compound	space group	case	measured	functional	remark	result
Al6Ga3ZrHf2	Fmmm, No. 69	under biaxial strain of +1.6% in the (001) plane, other dimensions fixed	-	optB88-vdW	-	calculated bandgap 0.0 eV
wurtzite ZnO	P6_3mc, No. 186	under uniaxial strain of +0.5% in the [1-100] direction	unstrained ZnO (P63mc): highest zone-centre phonon = 551.7 cm⁻¹ (single crystal, 10 K, inelastic neutron scattering)	r2SCAN	without LO-TO splitting	top zone-centre optical mode 543 1/cm
ordered Al2As0.5Sb0.5Bi	P2/m, No. 10	-	-	HSE06	-	density of states within about 0.2 eV of the Fermi energy 0.374 states/eV per atom
ordered Cs1.5Rb0.5Se	P-4m2, No. 115	-	-	RS-DDH+SOC	-	calculated bandgap 3.5 eV
ordered Ag2AuTa0.5Nb0.5Se3.5S0.5	Pm, No. 6	-	-	r2SCAN	-	average electron effective mass 0.41 m_0
ordered Pt3Si0.5Ge1.5	C2/m, No. 12	under uniaxial strain of -0.8% in the [100] direction	-	HSE06	-	calculated bandgap 0.0 eV
Al3Pt4Ti	I4/mmm, No. 139	-	-	PBEsol	-	K0 204 GPa
pyrite-type MgSe2	-	-	-	LDA	-	ν (Hill average) 0.270; longitudinal acoustic velocity (polycrystalline average) 4.667 km/s; speed of sound (shear waves, polycrystal) 2.618 km/s; Debye temperature from elastic constants 312.2 K
CdB2GeO6	R-3	-	-	G0W0+BSE	-	BSE refractive index at 589 nm 1.888
Pd2Ta3	I4/mmm, No. 139	-	-	LDA	-	E_form -0.3 eV/atom
Y2C electride	-	biaxial ε∥ = +0.8%, (0001) plane	-	r2SCAN	without LO-TO splitting	top zone-centre optical mode 391 1/cm
CuSiO3	Pmma, No. 51	biaxial ε∥ = -0.5%, (001) plane	-	r2SCAN-L	not the ground state	maximum local spin moment 0.667 μ_B
K2Al2Se3Te	C2	-	-	PBEsol	-	calculated bandgap 2.5 eV
MoNi4	I4/m	+1.5% biaxial strain in the (001) plane	-	HISS	-	density of states within about 0.2 eV of the Fermi energy 0.518 states/eV per atom; elastic strain energy 3.678 meV/atom; mean biaxial stress (tension positive) 3.549 GPa
HfTaCu	P4/nmm	-	-	HSE06	-	density of states within about 0.2 eV of the Fermi energy 0.649 states/eV per atom; G_VRH 63.45 GPa; VRH Young's modulus 166.0 GPa; elastic stiffness c11 203.6 GPa; elastic stiffness c12 100.4 GPa; elastic stiffness c13 118.2 GPa
Al2CaB2O7	R32, No. 155	at 8 GPa	-	r2SCAN+D4	-	min. optical phonon freq. at Γ (imag. as negative) -94.16 1/cm; ⟨ε∞⟩ 2.430; long-wavelength index of refraction (isotropic average) 1.559; birefringence Δn (ne − no) -0.070